Calculated properties

Formula, Symmetry, System, Theory, Remark, Result, measured
Sr2CuO3 (distrontium copper trioxide), Immm, -2% uniaxial deformation along [001], r²SCAN+rVV10, -, volume 14.2 Å³ per atom, unstrained Sr2CuO3 (Immm): volume = 14.54 Å³/atom (diffraction)
CdSnSSe, P-6m2, -, PBEsol, -, energy of formation -0.44 eV per atom, -
LaCuAl2Ga, I4mm, -3% biaxial strain in the (001) plane, PBEsol, -, volume 18.3 Å³ per atom, -
cubic barium silicide, -, -2.4% (001) biaxial strain, r2SCAN, -, density 4.316 g/cm³; mean distance to the nearest neighbour 2.722 Å; shortest distance from Si to its first shell of neighbours 2.419 Å; longest distance from Si to its first shell of neighbours 2.436 Å; strain normal to the (001) plane 2.101 %, "unstrained BaSi2 (orthorhombic BaSi2 type, Pnma): density = 3.68 g/cm³"
La6Zn4AlGa, I4/mmm, -, AM05, -, calculated band gap 0.00 eV, -
Ta2Nb2V2AsP5, Cm, -, rSCAN, doubtful: it includes the strain energy of another functional's geometry, energy of formation -0.94 eV per atom, -
W3Fe5, P4/mmm, at a pressure of 4.5 GPa, LDA, -, volume 12.0 Å³ per atom, -
Ru2CuAl3, P4/mmm, -, PBEsol, -, energy of formation -0.57 eV per atom, -
HfVGe4, C2/m, -, r²SCAN+SOC, -, energy of formation -0.14 eV per atom, -
TaPtSe3Te, Cm, -2.4% biaxial strain in the (100) plane, rVV10, -, volume 23.9 Å³ per atom, -
Cd3Zn2Te5, R3m, +1.5% uniaxial deformation along [11-20], PBEsol, -, "energy relative to the unstrained cell 1.003 meV/atom; uniaxial stress, positive in tension 0.675 GPa", -
Ta2Al, P63/mmc, -, PBEsol, -, lattice constant a 4.614 Å; lattice constant c 5.449 Å; density 12.86 g/cm³; mean distance to the nearest neighbour 2.684 Å, Ta2Al (P42/mnm): density = 12.774 g/cm³ (X-ray)
In2SeS, R3m, at the lattice parameters of Y2SeS, MACE-MPA-0 (machine-learned potential), -, lowest optical phonon at the zone centre (negative if imaginary) 72.22 cm⁻¹, -
CsNa2BiBr6, R3, -, PBEsol, -, volume 34.8 Å³ per atom, -
zinc-blende ZnS, F-43m, -, PET-OMat-S+D3(BJ) (machine-learned potential), -, volume 19.5 Å³ per atom, volume = 19.84 Å³/atom (diffraction)
SrMg5P4, P-3m1, -, optB88-vdW, -, bulk modulus 60 GPa, -